crystal  space group  method  unit-cell parameter a [Å]  b-axis lattice constant [Å]  lattice parameter c [Å]  density [g/cm^3]  ⟨d_NN⟩ [Å]  β (conventional cell) [deg]  observed
monoclinic C₁₀H₂Cl₂O₂S₂  P2₁/c, #14  r2SCAN+D3(BJ)  3.781  19.77  13.43  1.917  1.351  93.64  a = 3.851, b = 19.822, c = 13.742 Å (single crystal, 100 K, single-crystal X-ray diffraction, on the paper's own axes)